Calculated properties

Q: What does PBE+U give for chromium tantalate [No. 109]?
A: The calculated minimum direct band gap is 2.08 eV.
In the lab, CrTaO4 (alloy, P42/mnm) shows a band gap of 2.82 eV (UV-vis diffuse reflectance).

Q: What does r²SCAN0 give for magnesium hexafluorosilicate [No. 148]?
A: The calculated minimum direct band gap is 11.90 eV, the density ρ is 3.10 g/cc and the energy relative to competing phases is -72 meV/atom.

Task: estimate the HSE06 result for lithium thiogermanate [No. 137].
Answer: calculated minimum direct band gap 4.33 eV
When Li4GeS4 (orthorhombic, Pnma) is measured, the band gap is 4.13 eV.

Q: What does HSE06 give for Al$_{3}$PSe$_{3}$ [No. 7]?
A: The calculated minimum direct band gap is 2.22 eV and the density ρ is 3.49 g/cc.

Task: estimate the HSE06 result for TlSbS2 [C2/c].
Answer: calculated minimum direct band gap 1.67 eV
Measurements on TlSbS2 (P-1) find a smallest direct gap of 1.69 eV (300 K, reflectivity).

Task: estimate the r2SCAN result for manganese dioxide [No. 61].
Answer: calculated minimum direct band gap 1.19 eV
As measured, MnO2 (pyrolusite, P42/mnm) has a band gap of 0.25 eV.

Q: What does HSE06 give for CsFe2TeSe2 [Cmcm]?
A: The calculated minimum direct band gap is 1.93 eV.

Task: estimate the HSE06 result for Ni$_{5}$V$_{2}$O$_{10}$F$_{2}$ [No. 5].
Answer: calculated minimum direct band gap 2.08 eV

Q: What does r2SCAN give for bismuth dioxide [No. 15]?
A: The calculated minimum direct band gap is 1.74 eV.
When it is measured, the optical gap is 2.0 eV (at an unstated temperature).

Task: estimate the HSE06 result for SrHBr [P4/nmm].
Answer: calculated minimum direct band gap 4.79 eV

Task: estimate the HSE06 result for TlC$_{7}$F [No. 143].
Answer: calculated minimum direct band gap 0.15 eV

Task: estimate the HSE06 result for Hf2TeBr6 [P-1].
Answer: calculated minimum direct band gap 2.50 eV

Q: What does HSE06 give for K$_{2}$Zn$_{3}$Te$_{4}$ [No. 134]?
A: The calculated minimum direct band gap is 2.21 eV.

Task: estimate the HSE06 result for LiVN$_{2}$ [No. 33].
Answer: calculated minimum direct band gap 2.75 eV and density ρ 3.21 g/cc

Q: What does HSE06 give for Mg$_{4}$SnTe$_{2}$ [No. 156]?
A: The calculated minimum direct band gap is 1.21 eV.

Task: estimate the r2SCAN result for Na3LiO2 [Ibam].
Answer: calculated minimum direct band gap 2.75 eV